According to DFT (PBEsol), aluminum scandium nitride (AlSc2N3) [P-3m1] has an average volume per atom of 10.2 A^3/atom. According to DFT (PBE), wurtzite aluminum nitride [P63mc] (uniaxial [0001] strain of -0.8%) (remark: without LO-TO splitting) has a highest phonon wavenumber at q = 0 (without LO–TO splitting) of 712 cm-1. As measured, AlN (F-43m) has a highest zone-centre phonon of 646 cm⁻¹ (film, infrared spectroscopic ellipsometry). At the DFT (PBE) level, ordered ZnS0.25Se0.5Te0.25 [Pmm2] (uniaxial [100] strain of +1%) shows an electron effective mass m* of 0.11 m₀. At the PBE+D3 level, ordered Cd0.5Hg0.5I2 [P-4m2] shows a minimum optical phonon frequency ω_min at the Γ point (imaginary modes negative) of 16.47 cm-1. According to DFT (PBE), Ga4SbAs2P [P-42m] (+2% biaxial strain in the (001) plane) has a lattice strain perpendicular to the (001) planes of -1.700 %. According to CHGNet 0.3.0 (machine-learned potential), a 2D sheet of SnSSe has a minimum optical phonon frequency ω_min at the Γ point (imaginary modes negative) of 97.62 cm-1. At the DFT-LDA level, scandium yttrium oxide (ScY3O6) [R3] (lattice fixed to that of ScIn3O6) shows a calculated electronic band gap of 4.62 eV. According to DFT (PBE), rock-salt magnesium telluride has a mean high-frequency relative permittivity of 8.864, a directionally averaged long-wavelength refractive index of 2.977 and a birefringence Δn (ne − no) of 0.000. According to GFN1-xTB (tight binding), In3Ga2N4As [Imm2] has a bulk modulus B of 78 GPa. At the DFT (PBE) level, manganese platinum phosphide (Mn3Pt20P6) [Fm-3m] shows an average volume per atom of 15.5 A^3/atom. At the HSE06 hybrid DFT level, a sheet of MoTe2 (+2% biaxial strain in its plane) shows an ionization energy of 5.32 eV. According to DFT (PBE), SnGeSeTe [R3m] (+3.38% shear strain between [0001] and [1-100]) (remark: doubtful: the gap is so narrow that the bands may be inverted) has an electron effective mass m* of 0.17 m₀. At the DFT (PBE) level, Ti2Ta2NbCo5 [P4/mmm] (+3% biaxial strain in the (110) plane, other dimensions held) (remark: doubtful) shows a strain energy of 30.26 meV/atom. At the PBE+D3(BJ) level, indium gallium aluminum arsenide (InGaAlAs3) [P1] (remark: doubtful: it includes the strain energy of another functional's geometry) shows a heat of formation of -0.31 eV/atom. According to DFT (PBEsol), Sr3CaHF7 [Amm2] has an average volume per atom of 15.3 A^3/atom. At the PET-OMat-S+D3(BJ) (machine-learned potential) level, yttrium aluminum gallium nitride (YAlGa2N4) [I-4] shows a Voigt–Reuss–Hill shear modulus of 59.73 GPa, an aggregate Young's modulus Y (VRH) of 159.1 GPa, a C11 of 227.8 GPa, a C12 of 126.8 GPa, a C13 of 134.6 GPa and a C33 of 182.4 GPa. According to DFT (PBE), TiSiO4 (titanium orthosilicate) [Pnc2] has a heat of formation of -2.77 eV/atom. At the PBE+rVV10L level, Pb3HfTi2O9 [Cm] shows a hole effective mass (harmonic mean over directions) of 0.508 m₀. At the DFT-LDA level, NbP (niobium phosphide) [Pnma] shows a heat of formation of -0.98 eV/atom. According to DFT (PBE), lanthanum bismuth aluminum oxide (LaBiAl2O6) [P-3m1] has an average volume per atom of 13.5 A^3/atom. According to DFT (PBE), potassium lanthanum zirconium oxide (KLaZr2O6) [P4/mmm] (remark: doubtful) has a hole effective mass (harmonic mean over directions) of 1.658 m₀. At the revPBE level, intermetallic CoPt2Cu [P2/m] shows an electronic density of states near the Fermi level (within about 0.2 eV) of 1.173 states/eV per atom, an average vF of 2.928 10⁵ m/s, a degree of spin polarisation around EF of -67.93 % and a largest local spin magnetic moment μ_spin of 1.895 μ_B. At the DFT (PBE) level, Co2SiO4 [Fd-3m] (no spin) shows a lattice parameter a of 8.011 Å, a density of 5.425 g/cm³ and a nearest-neighbor distance averaged over all atoms of 1.783 Å. When Co2SiO4 (spinel, Fd-3m) is measured, the density is 5.17 g/cm³. When Co2SiO4 (γ (spinel), Fd-3m) is measured, a = 8.14 Å (single crystal, X-ray diffraction). According to DFT (PBE), InGa3O6 [Cm] has a heat of formation of -1.75 eV/atom. According to DFT-LDA, lithium iron phosphide (LiFeP) [P4/nmm] has an electronic density of states near the Fermi level (within about 0.2 eV) of 0.510 states/eV per atom. According to PET-OMAD-S (machine-learned potential), Zr3TeSe3S2 [R3] has an average volume per atom of 25.0 A^3/atom. According to DFT (PBE), SnSe2O6 [P21/c] has an average distance from the Sn site to its 6 nearest neighbors of 2.089 Å. According to optB88-vdW, Co3Ge2 [P-6m2] (+1.5% uniaxial strain along [0001], other dimensions held) has a magnetic moment of 0.37 μ_B/atom. According to r2SCAN meta-GGA, hexagonal dinickel silicide (pressure: 6 GPa) has a lattice parameter a of 3.844 Å, a c-axis length of 4.875 Å, a density of 7.746 g/cm³ and a nearest-neighbor distance averaged over all atoms of 2.292 Å. Experiment gives Ni2Si (Ni2In type, P63/mmc) at ambient pressure a = 3.805, c = 4.89 Å (high-temperature θ form). Experiment gives Ni2Si (θ, hexagonal, P63/mmc) at ambient pressure a density of 7.88 g/cm³ (X-ray). At the DFT (PBE) level, Zn2LaSbO6 [R-3] shows an average volume per atom of 14.1 A^3/atom. According to r2SCAN meta-GGA, yttrium palladium germanide (YPdGe) [F-43m] has a minimum optical phonon frequency ω_min at the Γ point (imaginary modes negative) of 109.2 cm-1. At the MACE-MPA-0+D3(BJ) (machine-learned potential) level, wurtzite GaN [P63mc] shows a bulk modulus B of 162 GPa. As measured, it has a bulk modulus of 202.4 GPa (experimental value quoted from Tsuchiya et al.).